DFT results

We ran r2SCAN on rhombohedral Ni<sub>2</sub>CrAl<sub>3</sub>O<sub>8</sub> in R-3m, no. 166 and found that its max. atomic spin moment m<sub>s</sub> is 2.907 μB.
We ran PBEsol on orthorhombic Ag<sub>2</sub>InF<sub>5</sub> in Cmcm, no. 63 and found that its m<sub>h</sub>* (harmonic average over directions) is 3.124 m₀.
We ran rVV10 on rhombohedral InSbS<sub>2</sub> in R3m, no. 160 ((0001)-plane biaxial strain: +1.5%, cell clamped out of plane) and found that its electron effective mass m* is 0.39 m₀.
When monoclinic MgGeIn<sub>2</sub>Ga<sub>2</sub>O<sub>8</sub> in Cm, no. 8 is calculated with PBEsol, the m<sub>h</sub>* (harmonic average over directions) is 1.912 m₀.
When SnPbMg2Se2Te2 in P3m1 (-3% biaxial strain in the (0001) plane) is calculated with TASK, the m<sub>h</sub>* (harmonic average over directions) is 0.585 m₀ and the median ħω of optical transitions is 5.024 eV.
When monoclinic Ta<sub>2</sub>NbRe<sub>4</sub> in C2/m, no. 12 is calculated with r2SCAN-L, the electronic DOS in a window of about ±0.2 eV centered on the Fermi energy is 0.611 states/eV per atom.
When a sheet of GeGa<sub>2</sub>Se<sub>4</sub> is calculated with HSE12s (remark: doubtful: this k-mesh is coarse for a metal), the electron work function is 5.35 eV.
When rhombohedral Sc<sub>4</sub>Ni<sub>3</sub>In in R-3m, no. 166 is calculated with PET-OMat-S (machine-learned potential), the ΔE<sub>f</sub> is -0.44 eV/atom.
We ran MACE-MPA-0 (machine-learned potential) on cubic ScCuZnAl in F-43m, no. 216 and found that its volume is 15.5 Å^3/atom.
When La3Fe2N6 in I4/mmm is calculated with SOGGA, the electronic DOS in a window of about ±0.4 eV centered on the Fermi energy is 0.515 states/eV per atom, the DOS spin polarization near E<sub>F</sub> is -29.08 % and the max. atomic spin moment m<sub>s</sub> is 1.935 μB.
When monoclinic Pt<sub>6</sub>TeSe<sub>7</sub> in Cm, no. 8 is calculated with r2SCAN+rVV10, the volume is 20.5 Å^3/atom.
We ran PBEsol on orthorhombic Zr<sub>2</sub>Ti<sub>2</sub>Au in Cmmm, no. 65 and found that its volume is 18.8 Å^3/atom.
When tetragonal RhPt<sub>8</sub> in I4/mmm, no. 139 (uniaxial strain ∥ [001]: -0.75%) is calculated with r2SCAN+SOC, the electronic DOS in a window of about ±0.2 eV centered on the Fermi energy is 1.647 states/eV per atom, the strain energy is 0.352 meV atom⁻¹ and the uniaxial stress σ (positive in tension) is -1.136 GPa.
When cubic Cr<sub>2</sub>Os in Fd-3m, no. 227 is calculated with PBEsol, the theoretical band-gap energy is 0.00 eV.
We ran PBEsol on orthorhombic Ag<sub>9</sub>Zn in Pmmm, no. 47 and found that its bulk modulus B is 118 GPa.
We ran LDA on rhombohedral Mg<sub>2</sub>Sn<sub>5</sub>S<sub>5</sub>Se<sub>2</sub> in R3m, no. 160 (-1.6% (10-10) biaxial strain) and found that its electronic DOS in a window of about ±0.4 eV centered on the Fermi energy is 0.064 states/eV per atom.
When rhombohedral Nb<sub>2</sub>V<sub>3</sub>Fe in R-3m, no. 166 (+1.6% (0001) biaxial strain) is calculated with PBEsol, the volume is 14.4 Å^3/atom.
We ran HSE06+D3 on orthorhombic CuC<sub>6</sub>F<sub>5</sub> in Cmcm, no. 63 and found that its theoretical minimum vertical band gap is 4.300 eV and its m<sub>h</sub>* (harmonic average over directions) is 1.200 m₀.
When monoclinic Ba<sub>2</sub>BiTaO<sub>6</sub> in C2/m, no. 12 (+3% (010) biaxial strain) is calculated with CAM-B3LYP, the theoretical minimum vertical band gap is 6.422 eV. Experiment gives Ba2BiTaO6 (R-3) a band gap of 3.2 eV (film, 40 nm, optical absorption).
When cubic Mg<sub>6</sub>SnO<sub>8</sub> in Fm-3m, no. 225 is calculated with HSE06, the theoretical band-gap energy is 5.61 eV.
When orthorhombic V<sub>2</sub>FeC<sub>2</sub> in Cmc2<sub>1</sub>, no. 36 is calculated with TPSS, the electronic DOS in a window of about ±0.2 eV centered on the Fermi energy is 0.752 states/eV per atom, the DOS spin polarization near E<sub>F</sub> is -5.10 % and the max. atomic spin moment m<sub>s</sub> is 1.363 μB.
When tetragonal Fe<sub>6</sub>Co<sub>3</sub>PdNi<sub>2</sub> in P4/mmm, no. 123 is calculated with PBEsol, the ΔE<sub>f</sub> is 0.02 eV/atom.
When tetragonal VIr<sub>4</sub>Fe<sub>3</sub> in I4/mmm, no. 139 is calculated with r2SCAN (remark: not the ground state; doubtful), the stiffness matrix element C13 is 223.3 GPa, the stiffness matrix element C33 is 324.2 GPa, the stiffness matrix element C44 is 126.2 GPa, the max. atomic spin moment m<sub>s</sub> is 3.278 μB, the ν<sub>VRH</sub> is 0.325 and the longitudinal sound velocity v<sub>l</sub> (polycrystalline) is 4.957 km/s.
We ran PET-OMat-S (machine-learned potential) on rhombohedral HfTi<sub>3</sub>CrC<sub>5</sub> in R3m, no. 160 and found that its volume is 10.3 Å^3/atom.